Computed values

Q: What does HSEsol give for AgZrNO [P4/mmm] (at 10 GPa)?
A: The near-Fermi-level density of states (DOS, window half-width ≈ 0.2 eV) is 0.171 states/eV per atom and the mean magnitude of the group velocity on the Fermi surface is 7.975 10⁵ m/s.

Q: What does BEEF-vdW give for Bi$_2$NiV$_6$ [#189] (at the lattice parameters of Ti$_6$NiBi$_2$)?
A: The near-Fermi-level density of states (DOS, window half-width ≈ 0.2 eV) is 1.443 states/eV per atom and the largest atomic spin magnetic moment is 0.000 Bohr magnetons.

Q: What does rev-vdW-DF2 give for O [#136] (at 2 GPa)?
A: The theoretical E$_{gap}$ is 0.36 eV.

Q: What does DFT (PBEsol) give for Ga$_4$Mn [#229] (under +4.5% shear between [110] and [001]) (remark: not the ground state)?
A: The near-Fermi-level density of states (DOS, window half-width ≈ 0.2 eV) is 0.443 states/eV per atom, the spin polarisation of the electronic states near the Fermi level is 45.55 %, the largest atomic spin magnetic moment is 0.588 Bohr magnetons, the strain energy per atom is 8.040 meV per atom and the tangential stress is 3.387 GPa.
Measurements on unstrained Ga4Mn (cubic PtHg4 type, Im-3m) find an ordered moment of 0.8 μB (for Mn, 1.5 K, neutron powder diffraction).

Task: estimate the PET-OMat-S (machine-learned potential) result for I$_3$SbZn$_3$ [#6] (remark: without LO-TO splitting).
Answer: top zone-centre optical mode 231 1/cm

Q: What does DFT (r2SCAN) give for BiIn$_4$ [#164] (under +1.2% shear between [0001] and [11-20])?
A: The mean NN distance is 3.297 angstrom, the min. Bi–1NN distance is 3.397 angstrom and the maximum first-shell Bi–neighbour separation r$_{max}$ is 3.477 angstrom.

Q: What does DFT (r2SCAN) give for Se$_2$Sn$_2$Te$_3$Zn$_3$ [#12]?
A: The near-Fermi-level density of states (DOS, window half-width ≈ 0.2 eV) is 0.144 states/eV per atom.

Task: estimate the DFT (PBEsol) result for Co4PtNi3 [C2/m] (-1.5% biaxial strain in the (100) plane).
Answer: near-Fermi-level density of states (DOS, window half-width ≈ 0.2 eV) 1.108 states/eV per atom, spin polarisation of the electronic states near the Fermi level -69.16 %, largest atomic spin magnetic moment 1.812 Bohr magnetons, strain energy per atom 9.195 meV per atom and mean in-plane stress σ$_∥$ (positive = tensile) -8.384 GPa

Task: estimate the hybrid DFT (HSE06) result for Heusler Co$_2$GeMn ((111) in-plane biaxial strain of +2%).
Answer: theoretical E$_{gap}$ 0.00 eV
In the lab, unstrained Co2GeMn (L21 Heusler, Fm-3m) shows a band gap of 0 eV (metallic, no gap).

Q: What does DFT (r2SCAN) give for cubic AlP?
A: The mass per unit volume is 2.341 g/cc, the mean NN distance is 2.372 angstrom, the lattice parameter along the a axis is 5.479 angstrom and the avg. NN distance at the P site (4 neighbors) is 2.372 angstrom.
Measurements on AlP (F-43m) find a density of 2.4 g/cm³ (cubic, 300 K) and a = 5.463 Å.

Task: estimate the DFT (r2SCAN) result for C10H4Cl4N2O2 [C2/c] (at 6 GPa).
Answer: theoretical smallest direct gap 2.704 eV

Task: estimate the DFT-LDA result for Li$_2$S$_6$SiY$_2$ [#9].
Answer: theoretical smallest direct gap 2.235 eV